Formula	Space group	Case	Method	Remark	Result	experiment
Mg<sub>2</sub>ScBiO<sub>6</sub>	No. 146	Sn replacing Bi (Sn<sub>Bi</sub>), 1 in 4	DFT-r2SCAN	-	substitutional energy -0.62 eV	-
Sr<sub>5</sub>CaZn<sub>6</sub>	No. 12	-	mBEEF	-	density of electronic states g(E) within roughly 0.4 eV on either side of the Fermi level 0.697 states/eV per atom	-
PdSe<sub>6</sub>I<sub>2</sub>	No. 2	2D sheet, 4 layers	rVV10	-	effective mass of electrons 5.13 m_e	-
Ti<sub>2</sub>GaN	No. 160	(11-20) slab, 5.9 Å film	DFT-r2SCAN	-	density of electronic states g(E) within roughly 0.2 eV on either side of the Fermi level 0.656 states/eV per atom	-
CdHg<sub>2</sub>S<sub>3</sub>	No. 9	(010) slab, 18.6 Å film	HLE16	-	theoretical E<sub>g</sub> 1.56 eV	-
V2TiMoO8	Cmm2, no. 35	F atom occupying an O lattice site (site 3 of 4), substitution level 1/16	DFT-HSE06	doubtful: it includes the strain energy of another functional's geometry	substitutional energy -1.26 eV	-
SrAu<sub>2</sub>AgGe	-	(010)-oriented film, about 9 Å thick ({100} on the underlying tetragonal axes)	DFT-HSE06	-	work function 3.56 eV	-
MoSi2	Pnma	-	DFT-PBEsol	-	volume per atom 13.9 Å³ per atom	MoSi2 (I4/mmm): volume = 13.42 Å³/atom (diffraction)
CrAuSe4	P2/m	neutral Au vacancy, 24-atom cell, from the pure elements	DFT-r2SCAN	-	formation enthalpy 1.82 eV	-
RhCo<sub>2</sub>Ni	No. 156	(11-20) slab, 6.4 Å film	DFT-PBEsol	-	work function 4.59 eV	-
Rb<sub>2</sub>NaNiF<sub>6</sub>	No. 225	(110) slab, 5.9 Å film	DFT-PBEsol	-	largest single-site spin moment (m<sub>max</sub>) 0.773 μ_B	-
NbSi4C5	P3m1	-	DFT-r2SCAN	-	cell length a 3.125 Å; c 13.14 Å	-
Ba<sub>3</sub>Zr<sub>2</sub>TiO<sub>9</sub>	No. 164	neutral O vacancy (V<sub>O</sub>) (next to 2 Zr), 30-atom cell	DFT-PBEsol	-	theoretical widest band gap in the vicinity of the Fermi level 2.072 eV; theoretical highest occupied to lowest unoccupied eigenvalue gap 0.000 eV	-
Zr<sub>3</sub>Se<sub>4</sub>Te<sub>2</sub>	No. 12	2D sheet, 2 layers	HSE06+D3(BJ)	-	E<sub>vac</sub> − E<sub>VBM</sub> 5.36 eV	-
elemental selenium (Se)	No. 63	(110) slab, 8.7 Å film	HSEsol	doubtful: it includes the strain energy of another functional's geometry	surface energy per unit area 0.19 J m⁻²	Se (P3121): mean surface energy = 0.291 J/m² (sessile drop)
Ca<sub>3</sub>LaRh<sub>4</sub>Sn<sub>8</sub>	No. 8	-	DFT-HSE06	-	density of electronic states g(E) within roughly 0.4 eV on either side of the Fermi level 0.307 states/eV per atom; ΔE<sub>mix</sub> vs. Cmcm CaRhSn<sub>2</sub> and Cmcm LaRhSn<sub>2</sub> -1.146 meV/atom	-